Simulation summary

According to vdW-DF-cx, an Ag dopant on a Hf site (Ag_Hf) (13-fold site) in tetragonal Hf5Te4 (space group I4/m) (substitution level 1/15) has a density of states within about 0.4 eV of the Fermi level of 0.608 states/eV per atom.
At the LDA level, O substituting for N (site 2 of 2) in Ta2WCN2 (space group P1) (1 in 12) shows a density of states within about 0.4 eV of the Fermi level of 0.212 states/eV per atom.
At the rVV10 level, SrMgAlSn2 (space group I-4m2) shows a density of states within about 0.4 eV of the Fermi level of 0.394 states/eV per atom.
According to GGA-PBEsol, BaZrP2 (space group R-3m) (remark: doubtful: the average over energy may be far from the value at the Fermi level itself, and can even change the other way) has a density of states within about 0.4 eV of the Fermi level of 0.238 states/eV per atom.
According to HSE, a Sn dopant on an Al site (Sn_Al) (next to 8 Al and 4 Ta) in tetragonal Ta4Al5 (space group I4/mmm) (substitution level 1/15) has a density of states within about 0.4 eV of the Fermi level of 0.337 states/eV per atom.
According to r²SCAN, a Ga dopant on an Al site (Ga_Al) (site 1 of 2) in hexagonal YNi2Al3 (space group P6/mmm) (substitution level 1/18) has a density of states within about 0.4 eV of the Fermi level of 0.431 states/eV per atom.
At the HSE level, an As dopant on an In site (As_In) in D022 Pd3In (substitution level 1/8) shows a density of states within about 0.4 eV of the Fermi level of 0.272 states/eV per atom.
At the r²SCAN level, a Hf dopant on a Ta site (Hf_Ta) in cubic MgTaRu2 (space group Fm-3m) (with 12.5% hafnium) shows a density of states within about 0.4 eV of the Fermi level of 0.722 states/eV per atom.
At the GGA-PBEsol level, a Ti dopant on a Zr site (Ti_Zr) in trigonal Sc3ZrGe2C2 (space group P3m1) (substitution level 1/4) shows a density of states within about 0.4 eV of the Fermi level of 0.306 states/eV per atom.
According to GGA-PBEsol, Hf substituting for Ti in TiRuSi (space group Pnma) (1 in 8) has a density of states within about 0.4 eV of the Fermi level of 0.582 states/eV per atom.
According to optB88-vdW, Ag substituting for Cu in Ti6RhCu (space group Fmmm) (1 in 4) has a density of states within about 0.4 eV of the Fermi level of 1.064 states/eV per atom.
At the HSE level, cubic Co2FeSi (space group Fm-3m) shows a density of states within about 0.4 eV of the Fermi level of 0.111 states/eV per atom, a spin polarisation near the Fermi level of 99.93 % and a largest spin moment on one atom of 3.298 μB. When Co2FeSi (Fm-3m) is measured, the ordered moment is 2.6 μB (L2_1 full Heusler, for Fe, 300 K, XMCD at L2).
According to GGA-PBEsol, monoclinic Pt2Co5Al7 (space group P2/m) has a density of states within about 0.4 eV of the Fermi level of 0.461 states/eV per atom, a spin polarisation near the Fermi level of 20.63 % and a largest spin moment on one atom of 0.611 μB.
At the optPBE-vdW level, monoclinic ordered Mg0.2Cd0.6Hg0.2O (space group Cm) shows a density of states within about 0.4 eV of the Fermi level of 0.149 states/eV per atom.
At the GGA-PBEsol level, the neutral H interstitial (H_i) in tetragonal VWIr2 (space group P4/mmm) (32-atom simulation cell) shows a density of states within about 0.4 eV of the Fermi level of 0.738 states/eV per atom.
At the GGA-PBEsol level, tetragonal Sr2RuGaN (space group P4/mmm) shows a density of states within about 0.4 eV of the Fermi level of 0.484 states/eV per atom.
At the GGA-PBEsol level, a Co dopant on a Mo site (Co_Mo) in A15 Mo3Al (with 8.33% cobalt) shows a density of states within about 0.4 eV of the Fermi level of 0.598 states/eV per atom.
At the HSEsol level, an Al dopant on a Ta site (Al_Ta) in trigonal TaSi2 (space group P3112) (substitution level 1/9) (remark: doubtful: the average over energy may be far from the value at the Fermi level itself, and can even change the other way) shows a density of states within about 0.4 eV of the Fermi level of 0.229 states/eV per atom.
At the WC level, Ni3In (space group P63/mmc) shows a density of states within about 0.4 eV of the Fermi level of 1.292 states/eV per atom, a spin polarisation near the Fermi level of -7.89 % and a largest spin moment on one atom of 0.080 μB.
According to WC, a neutral Rh-on-Cu antisite defect (Rh_Cu) in rhombohedral Mg4Rh2AuCu (space group R-3m) (32-atom simulation cell) has a density of states within about 0.4 eV of the Fermi level of 0.335 states/eV per atom.
According to r²SCAN, a neutral vanadium-on-Ir antisite defect in cubic V6IrGa (space group Pm-3) (32-atom simulation cell) has a density of states within about 0.4 eV of the Fermi level of 0.883 states/eV per atom.
According to rMS-RPBEl, tetragonal Ag3AuGeSb3 (space group P4/mmm) has a density of states within about 0.4 eV of the Fermi level of 0.484 states/eV per atom.
According to GGA-PBEsol, a N dopant on a C site (N_C) (site 1 of 4) in orthorhombic ordered Sn0.25Si1.25Ge0.5C (space group Pmm2) (substitution level 1/16) has a density of states within about 0.4 eV of the Fermi level of 0.175 states/eV per atom.
At the r²SCAN level, hexagonal CaLaPt4In2 (space group P-6m2) shows a density of states within about 0.4 eV of the Fermi level of 0.406 states/eV per atom.